Simulation summary

W3HfO8 [P2/m, No. 10] was studied in PET-OMAD-S (machine-learned potential), where its Hill shear modulus equals 101.6 GPa and its Young's modulus (Voigt–Reuss–Hill average) equals 269.2 GPa.

In the lab, Ni (Fm-3m) shows a shear modulus of 76 GPa (typical value), a Young's modulus of 210 GPa (298 K), a Poisson's ratio of 0.312 (293 K, unmagnetised, soft), a longitudinal speed of sound of 5600 m/s (298 K) and a transverse speed of sound of 3 km/s (isotropic). Within ADP (force field), hcp nickel is found to have a Hill shear modulus of 69.75 GPa, a Young's modulus (Voigt–Reuss–Hill average) of 182.5 GPa, an E − E_fcc of 22.13 meV per atom, a ν_H of 0.308, a longitudinal wave velocity of the polycrystalline aggregate of 5.314 km s⁻¹ and a speed of sound (shear waves, polycrystal) of 2.799 km s⁻¹.

Ni2W3 [Immm, No. 71] was studied in PET-OMat-S (machine-learned potential), where its Hill shear modulus equals 73.87 GPa, its Young's modulus (Voigt–Reuss–Hill average) equals 201.1 GPa, its ν_H equals 0.361, its longitudinal wave velocity of the polycrystalline aggregate equals 4.647 km s⁻¹, its speed of sound (shear waves, polycrystal) equals 2.167 km s⁻¹ and its Debye temperature Θ_D from the average sound velocity equals 300.5 K.

Hf3Co3Ge2Si [P-6] was studied in MACE-MPA-0 (machine-learned potential), where its Hill shear modulus equals 86.36 GPa, its Young's modulus (Voigt–Reuss–Hill average) equals 222.4 GPa, its elastic tensor component C11 equals 258.1 GPa, its elastic tensor component C12 equals 111.9 GPa, its elastic tensor component C13 equals 142.8 GPa and its elastic tensor component C33 equals 261.7 GPa.

In the lab, SiC (P63mc) shows a shear modulus of 194 GPa (6H, ceramic, representative of fully dense polycrystal), a Young's modulus of 442 GPa (6H, ceramic, 298 K, hot-pressed SiC-N grade, minor sintering additives, about 0.6 wt% O), a C11 of 501 GPa (6-layer polytype, single crystal, 300 K), a C12 of 111 GPa (6-layer polytype, single crystal, 300 K) and a C13 of 52 GPa (6-layer polytype, single crystal, 300 K). Within PBE+D3, 6H-carborundum [P6_3mc, No. 186] is found to have a Hill shear modulus of 187.6 GPa, a Young's modulus (Voigt–Reuss–Hill average) of 437.8 GPa, an elastic tensor component C11 of 492.9 GPa, an elastic tensor component C12 of 110.6 GPa and an elastic tensor component C13 of 56.26 GPa.

CuPt-ordered InP0.5As0.5 [R3m, No. 160] was studied in PBEsol (remark: doubtful), where its Hill shear modulus equals 27.80 GPa, its Young's modulus (Voigt–Reuss–Hill average) equals 72.02 GPa, its elastic tensor component C11 equals 101.9 GPa, its elastic tensor component C12 equals 42.92 GPa, its elastic tensor component C13 equals 32.34 GPa and its elastic tensor component C33 equals 108.4 GPa.

iron palladium [R-3m, No. 166] was studied in MACE-MPA-0 (machine-learned potential), where its Hill shear modulus equals 64.11 GPa, its Young's modulus (Voigt–Reuss–Hill average) equals 170.1 GPa, its elastic tensor component C11 equals 271.0 GPa, its elastic tensor component C12 equals 120.7 GPa, its elastic tensor component C13 equals 91.54 GPa and its elastic tensor component C33 equals 323.3 GPa.

In experiments on Ir (Fm-3m), the shear modulus is 210 GPa (fcc, 298 K, annealed), the Young's modulus is 517 GPa, the C11 is 580 GPa (fcc, 298 K), the C12 is 242 GPa (fcc, 298 K), the C44 is 256 GPa (single crystal, 300 K) and the Poisson's ratio is 0.2495 (cubic, 298 K). fcc Ir [Fm-3m] was studied in GFN1-xTB (tight binding), where its Hill shear modulus equals 108.5 GPa, its Young's modulus (Voigt–Reuss–Hill average) equals 277.7 GPa, its elastic tensor component C11 equals 348.3 GPa, its elastic tensor component C12 equals 141.7 GPa, its elastic tensor component C44 equals 112.0 GPa and its ν_H equals 0.280.

Within PET-OMat-S (machine-learned potential), Hf2Zr2C3N [R-3m] is found to have a Hill shear modulus of 166.3 GPa, a Young's modulus (Voigt–Reuss–Hill average) of 402.0 GPa, an elastic tensor component C11 of 450.9 GPa, an elastic tensor component C12 of 118.8 GPa, an elastic tensor component C13 of 122.9 GPa and an elastic tensor component C33 of 439.5 GPa.

Within PBE, MgZn2S3 [P3m1] is found to have a Hill shear modulus of 26.93 GPa, a Young's modulus (Voigt–Reuss–Hill average) of 70.82 GPa, an elastic tensor component C11 of 107.6 GPa, an elastic tensor component C12 of 44.70 GPa and an elastic tensor component C13 of 37.74 GPa.

In experiments on Ti0.75Nb0.25C (alloy, Fm-3m), the Young's modulus is 497 GPa (nanoindentation). NbTi3C4 [R-3m, No. 166] was studied in GFN1-xTB (tight binding), where its Hill shear modulus equals 147.0 GPa, its Young's modulus (Voigt–Reuss–Hill average) equals 372.1 GPa, its elastic tensor component C11 equals 465.5 GPa, its elastic tensor component C12 equals 161.1 GPa, its elastic tensor component C13 equals 178.2 GPa and its elastic tensor component C33 equals 420.2 GPa.

Within SevenNet-l3i5+D3(BJ) (machine-learned potential), GaIn2Sb3 [Cc] is found to have a Hill shear modulus of 13.73 GPa, a Young's modulus (Voigt–Reuss–Hill average) of 37.12 GPa, a ν_H of 0.351, an empirical Vickers hardness estimate of 2.074 GPa, a longitudinal wave velocity of the polycrystalline aggregate of 3.262 km s⁻¹ and a speed of sound (shear waves, polycrystal) of 1.561 km s⁻¹.

CoAgP4 [P2_1/c, No. 14] was studied in SevenNet-l3i5 (machine-learned potential), where its Hill shear modulus equals 30.49 GPa, its Young's modulus (Voigt–Reuss–Hill average) equals 84.75 GPa, its ν_H equals 0.390, its longitudinal wave velocity of the polycrystalline aggregate equals 5.731 km s⁻¹, its speed of sound (shear waves, polycrystal) equals 2.437 km s⁻¹ and its Debye temperature Θ_D from the average sound velocity equals 327.7 K.

Within PBEsol, ordered Si0.5Ge0.5 [F-43m, No. 216] (using the SiSn cell parameters) is found to have a Hill shear modulus of 37.88 GPa, a Young's modulus (Voigt–Reuss–Hill average) of 68.73 GPa, an elastic tensor component C11 of 64.68 GPa, an elastic tensor component C12 of -3.35 GPa, an elastic tensor component C44 of 40.70 GPa and a ν_H of -0.093.

Sn2SiGe3 [P3m1, No. 156] was studied in GFN1-xTB (tight binding), where its Hill shear modulus equals 17.99 GPa, its Young's modulus (Voigt–Reuss–Hill average) equals 49.36 GPa, its elastic tensor component C11 equals 84.18 GPa, its elastic tensor component C12 equals 61.19 GPa, its elastic tensor component C13 equals 41.71 GPa and its elastic tensor component C33 equals 122.0 GPa.

GeSSe [P3m1, No. 156] was studied in LDA, where its Hill shear modulus equals 20.77 GPa, its Young's modulus (Voigt–Reuss–Hill average) equals 53.80 GPa, its elastic tensor component C11 equals 121.9 GPa, its elastic tensor component C12 equals 48.99 GPa, its elastic tensor component C13 equals 26.95 GPa and its elastic tensor component C33 equals 34.72 GPa.

Zr5Al2C3 [R-3m, No. 166] was studied in PET-MAD-S 1.6 (machine-learned potential), where its Hill shear modulus equals 98.60 GPa and its Young's modulus (Voigt–Reuss–Hill average) equals 235.4 GPa.

Measurements on TiN (Fm-3m) find a shear modulus of 173 GPa (Brillouin scattering), a Young's modulus of 345 GPa, a C11 of 631 GPa (cubic), a C12 of 171 GPa (cubic), a C44 of 163 GPa (cubic) and a Poisson's ratio of 0.23 (298 K). titanium mononitride was studied in PET-OMAD-S (machine-learned potential), where its Hill shear modulus equals 166.7 GPa, its Young's modulus (Voigt–Reuss–Hill average) equals 418.3 GPa, its elastic tensor component C11 equals 597.1 GPa, its elastic tensor component C12 equals 127.7 GPa, its elastic tensor component C44 equals 132.2 GPa and its ν_H equals 0.255.

TaW7 [Cmmm, No. 65] was studied in EAM (force field), where its Hill shear modulus equals 142.6 GPa, its Young's modulus (Voigt–Reuss–Hill average) equals 367.9 GPa, its ν_H equals 0.290, its longitudinal wave velocity of the polycrystalline aggregate equals 5.046 km s⁻¹, its speed of sound (shear waves, polycrystal) equals 2.742 km s⁻¹ and its Debye temperature Θ_D from the average sound velocity equals 360.9 K.

When WS2 (P63/mmc) is measured, the Young's modulus is 302.4 GPa (monolayer). 3R-WS2 [R3m] was studied in optB88-vdW, where its Hill shear modulus equals 38.94 GPa, its Young's modulus (Voigt–Reuss–Hill average) equals 95.61 GPa, its elastic tensor component C11 equals 237.3 GPa, its elastic tensor component C12 equals 55.99 GPa and its elastic tensor component C13 equals 13.78 GPa.

Within PET-OMat-S (machine-learned potential), CuAu-I-type GaAs0.5Sb0.5 (using the Al2AsSb cell parameters) is found to have a Hill shear modulus of 32.92 GPa, a Young's modulus (Voigt–Reuss–Hill average) of 81.67 GPa, an elastic tensor component C11 of 101.7 GPa, an elastic tensor component C12 of 19.38 GPa, an elastic tensor component C13 of 36.92 GPa and an elastic tensor component C33 of 82.40 GPa.

lithium zinc arsenide [F-43m, No. 216] (using the LiZnP cell parameters) was studied in MACE-MPA-0 (machine-learned potential), where its Hill shear modulus equals 37.88 GPa, its Young's modulus (Voigt–Reuss–Hill average) equals 99.35 GPa, its elastic tensor component C11 equals 124.8 GPa, its elastic tensor component C12 equals 69.24 GPa, its elastic tensor component C44 equals 46.66 GPa and its ν_H equals 0.311.

Experiment gives unstrained HgS (cubic, F-43m) a C12 of 62.2 GPa and a C44 of 26.4 GPa. Experiment gives unstrained HgS (β, F-43m) a C11 of 81.3 GPa (300 K). Within PET-OMat-S (machine-learned potential), β-mercuric sulfide (using the CdS cell parameters) is found to have a Hill shear modulus of 17.59 GPa, a Young's modulus (Voigt–Reuss–Hill average) of 47.93 GPa, an elastic tensor component C11 of 70.66 GPa, an elastic tensor component C12 of 51.84 GPa, an elastic tensor component C44 of 26.70 GPa and a ν_H of 0.363.

When S (Fddd) is measured, the Young's modulus is 19.5 GPa. When S (amorphous, glassy) is measured, the shear modulus is 2.1 GPa (273 K). Within LDA, S [P3121] (remark: doubtful: it relaxed to a cell whose proportions differ from the given one's by over 8%) is found to have a Hill shear modulus of 13.73 GPa, a Young's modulus (Voigt–Reuss–Hill average) of 34.95 GPa, an elastic tensor component C11 of 24.17 GPa, an elastic tensor component C12 of 10.16 GPa, an elastic tensor component C13 of 24.99 GPa and an elastic tensor component C33 of 142.2 GPa.

In experiments on Pd (Fm-3m), the shear modulus is 43 GPa (polycrystal), the Young's modulus is 115 GPa (fcc, 293 K, static), the C11 is 224.5 GPa (single crystal), the C12 is 176.04 GPa (fcc, single crystal, 300 K, adiabatic), the C44 is 71.37 GPa (single crystal, 293 K, ultrasonic) and the Poisson's ratio is 0.39 (fcc, 298 K, annealed). Within PET-OMAD-S (machine-learned potential), palladium is found to have a Hill shear modulus of 32.33 GPa, a Young's modulus (Voigt–Reuss–Hill average) of 92.18 GPa, an elastic tensor component C11 of 219.8 GPa, an elastic tensor component C12 of 198.9 GPa, an elastic tensor component C44 of 65.59 GPa and a ν_H of 0.425.

Ba2ZrPbO6 [P4/mmm, No. 123] was studied in PBE, where its Hill shear modulus equals 75.75 GPa, its Young's modulus (Voigt–Reuss–Hill average) equals 189.2 GPa, its elastic tensor component C11 equals 244.2 GPa, its elastic tensor component C12 equals 68.10 GPa and its elastic tensor component C13 equals 67.38 GPa.

Within PET-OMAD-S (machine-learned potential), TaNb2C3 [I4/mmm, No. 139] is found to have a Hill shear modulus of 146.7 GPa, a Young's modulus (Voigt–Reuss–Hill average) of 375.9 GPa, an elastic tensor component C11 of 467.9 GPa, an elastic tensor component C12 of 255.9 GPa, an elastic tensor component C13 of 141.2 GPa and an elastic tensor component C33 of 571.3 GPa.

Within PBE+D3(BJ), CuGaBr4 [P2/m, No. 10] is found to have a Hill shear modulus of 11.26 GPa, a Young's modulus (Voigt–Reuss–Hill average) of 29.18 GPa and a ν_H of 0.295.

Within MACE-MPA-0 (machine-learned potential), Pd5Co3Ni2 [Cmmm, No. 65] is found to have a Hill shear modulus of 80.98 GPa and a Young's modulus (Voigt–Reuss–Hill average) of 210.7 GPa.

Within PET-OMat-S+D3(BJ) (machine-learned potential), WMo3S8 [Cm] is found to have a Hill shear modulus of 36.32 GPa, a Young's modulus (Voigt–Reuss–Hill average) of 90.07 GPa and a ν_H of 0.240.

Within MACE-MPA-0 (machine-learned potential), Ba2LuNbO6 [Fm-3m] is found to have a Hill shear modulus of 81.25 GPa, a Young's modulus (Voigt–Reuss–Hill average) of 205.1 GPa, an elastic tensor component C11 of 270.2 GPa, an elastic tensor component C12 of 80.30 GPa, an elastic tensor component C44 of 73.21 GPa and a ν_H of 0.262.

Within MACE-MPA-0 (machine-learned potential), BiMn2VO7 [Cm, No. 8] is found to have a Hill shear modulus of 30.01 GPa and a Young's modulus (Voigt–Reuss–Hill average) of 81.26 GPa.